DFT results

At the TASK level, AgRhS2 (R3m, rhombohedral) shows an excess of the minimum direct energy gap over Eg (DFT, TASK functional) of 0.15 eV.
According to r2SCAN meta-GGA, PuNi3-type YNi3 has a V/N of 14.1 Å^3/atom. Measurements on it find a volume of 14.57 Å³/atom (diffraction).
At the DD-r2SCANH with spin-orbit coupling level, CdZnTe2 (I-42d) shows a minimum direct energy gap less the fundamental gap with the dielectric-dependent hybrid DD-r²SCANH of 0.00 eV.
According to r2SCAN+D4, Bi4GeTe7 (P-3m1, trigonal) has a V/N of 33.9 Å^3/atom.
According to HSEsol, Ba2OTe (P4/nmm, tetragonal) has a calculated energy gap of 1.37 eV. Measurements on it find an optical gap of 3.0 eV (approximate value).
According to r2SCAN+U, Gd2MoO6 (C2/c) has a thermal-conductivity-weighted median phonon mean free path Λ50 at room temperature (Boltzmann transport, r2SCAN with Hubbard U) of 26.2 nm and a 4-phonon to total scattering rate ratio τ_4ph⁻¹/τ_tot⁻¹ for heat-carrying modes (phonon BTE, r2SCAN+U, 300 K) of 4.7 %.
According to r2SCAN meta-GGA, the (102) Co2ZnSi surface (P4/mmm, tetragonal) has a surface energy σ of 1.86 J/m2.
According to r2SCAN+rVV10, BaCu2Te2 (Pnma) has a V/N of 25.3 Å^3/atom.